Calculated properties

Ga₃Nb₃N₈ (Pm, no. 6), substitutional Zn on the Ga site (site 2 of 3), 1-in-6 replacement
functional: DFT-PBE
calculated width of the largest electronic gap close to E_F: 1.530 eV
calculated E_gap (HOMO-LUMO): 0.000 eV

CsH₂PO₄ (cesium dihydrogen phosphate) (P2₁/m, no. 11)
functional: PBE0@PBE
calculated width of the largest electronic gap close to E_F: 7.958 eV
calculated E_gap (HOMO-LUMO): 7.958 eV

CsRbTeBr₆ (F-43m, no. 216), neutral vacancy on the Rb sublattice, 36-atom supercell
functional: DFT (r2SCAN)
calculated width of the largest electronic gap close to E_F: 2.224 eV
calculated E_gap (HOMO-LUMO): 0.000 eV

normal spinel magnesium orthotitanate, neutral Mg antisite on the Ti site, 28-atom supercell
functional: DFT (r2SCAN)
calculated width of the largest electronic gap close to E_F: 3.904 eV
calculated E_gap (HOMO-LUMO): 0.263 eV

LaY₃O₆ (P3m1, no. 156), neutral La antisite on the Y site (site 3 of 3), 30-atom supercell
functional: r²SCAN+rVV10
calculated width of the largest electronic gap close to E_F: 4.523 eV
calculated E_gap (HOMO-LUMO): 4.523 eV

alpha-quartz GeO2 (P3121), H substituting for O, 1 in 18
functional: PBE0@PBE
calculated width of the largest electronic gap close to E_F: 2.915 eV
calculated E_gap (HOMO-LUMO): 2.058 eV
total spin magnetic moment of the cell: 1 μ_B
highest spin moment of any atom: 0.163 μ_B
observed: undoped GeO2 (hexagonal, quartz type, P3121): band gap 6.6 eV

1T-hafnium disulfide
functional: vdW-DF2
calculated width of the largest electronic gap close to E_F: 0.870 eV
calculated E_gap (HOMO-LUMO): 0.870 eV
observed: band gap 2.06 eV (20 K, transmittance and thermoreflectance)

ordered AlSb₀.₂₅As₀.₇₅ (P-43m, no. 215)
functional: PBE0@PBE
calculated width of the largest electronic gap close to E_F: 1.947 eV
calculated E_gap (HOMO-LUMO): 1.947 eV

ZnInGaO₄ (indium gallium zinc oxide) (R3m, no. 160), neutral Ga antisite on the Zn site, 28-atom supercell
functional: DFT (r2SCAN)
calculated width of the largest electronic gap close to E_F: 1.842 eV
calculated E_gap (HOMO-LUMO): 0.000 eV
observed: undoped ZnInGaO4 (R-3m): band gap 3.27 eV (powder, optical gap)

Sb₄S₄BrI₃ (Pm, no. 6)
functional: PBE0
calculated width of the largest electronic gap close to E_F: 2.808 eV
calculated E_gap (HOMO-LUMO): 2.808 eV

KInTe2 (I4/mcm), neutral Te vacancy, 32-atom cell
functional: DFT-PBEsol
calculated width of the largest electronic gap close to E_F: 0.761 eV
calculated E_gap (HOMO-LUMO): 0.761 eV

perovskite potassium magnesium hydride, substitutional Rb on the K site, 1-in-8 replacement
functional: PBE0@PBE
calculated width of the largest electronic gap close to E_F: 4.196 eV
calculated E_gap (HOMO-LUMO): 4.196 eV

rutile TiO2 (P42/mnm), F substituting for O, 1 in 16
functional: hybrid DFT (HSE06)
calculated width of the largest electronic gap close to E_F: 3.318 eV
calculated E_gap (HOMO-LUMO): 0.000 eV
observed: undoped TiO2 (rutile, P42/mnm): band gap 3.0 eV (direct)

ordered Sn₀.₅Si₀.₅C (P3m1, no. 156), neutral vacancy on the Sn sublattice (site 3 of 3), 36-atom supercell
functional: hybrid DFT (HSE06)
remark: doubtful: the moment doesn't fit the electron count, so bands are partly filled on this k-mesh
calculated width of the largest electronic gap close to E_F: 0.517 eV
calculated E_gap (HOMO-LUMO): 0.000 eV
total spin magnetic moment of the cell: 2.444 μ_B
highest spin moment of any atom: 0.403 μ_B

InNbO4 (P2/c), Ti substituting for Nb, 1 in 4
functional: DFT-PBEsol
calculated width of the largest electronic gap close to E_F: 3.168 eV
calculated E_gap (HOMO-LUMO): 0.000 eV

Hf2TiSnO8 (P2), H substituting for O (site 4 of 4), 1 in 32
functional: DFT-PBE
calculated width of the largest electronic gap close to E_F: 3.169 eV
calculated E_gap (HOMO-LUMO): 0.000 eV

Ag5HgSbO6 (P-31c)
functional: r²SCANh
calculated width of the largest electronic gap close to E_F: 0.551 eV
calculated E_gap (HOMO-LUMO): 0.551 eV

ordered Ga₀.₄Al₀.₆As (Cm, no. 8), substitutional Pb on the Ga site (site 2 of 2), 1-in-6 replacement
functional: BLYP
calculated width of the largest electronic gap close to E_F: 0.530 eV
calculated E_gap (HOMO-LUMO): 0.000 eV

ordered Mg₀.₅Zn₀.₅O (P3m1, no. 156), substitutional Sn on the Zn site (site 3 of 4), 1-in-12 replacement
functional: DFT-PBE
calculated width of the largest electronic gap close to E_F: 0.624 eV
calculated E_gap (HOMO-LUMO): 0.624 eV
observed: Mg0.5Zn0.5O (alloy): band gap 4.5 eV (film, metastable solid solution)

BaSrTi₂O₆ (BST50) (R3m, no. 160), substitutional Cl on the O site (6-fold site), 1-in-18 replacement
functional: r²SCAN+rVV10
calculated width of the largest electronic gap close to E_F: 2.245 eV
calculated E_gap (HOMO-LUMO): 0.000 eV
observed: Ba0.5Sr0.5TiO3 (alloy, Pm-3m): optical gap 3.96 eV (film)

SrTiO3 (P4/mbm), F substituting for O (site 2 of 2), 1 in 18
functional: hybrid DFT (HSE06)
calculated width of the largest electronic gap close to E_F: 3.224 eV
calculated E_gap (HOMO-LUMO): 0.000 eV
observed: SrTiO3 (perovskite): band gap 3.2 eV (n-type anode, band-gap light photon energy)

WMoS3Se (P3m1)
functional: DFT (r2SCAN)
calculated width of the largest electronic gap close to E_F: 0.978 eV
calculated E_gap (HOMO-LUMO): 0.978 eV

Al₅P₂As₂Sb (Imm2, no. 44)
functional: DFT-PBEsol
calculated width of the largest electronic gap close to E_F: 0.842 eV
calculated E_gap (HOMO-LUMO): 0.842 eV

zinc-blende boron phosphide (F-43m, no. 216), neutral vacancy on the P sublattice, 54-atom supercell
functional: DFT-PBEsol
calculated width of the largest electronic gap close to E_F: 0.703 eV
calculated E_gap (HOMO-LUMO): 0.000 eV
observed: undoped BP (F-43m): band gap 2.0 eV (300 K)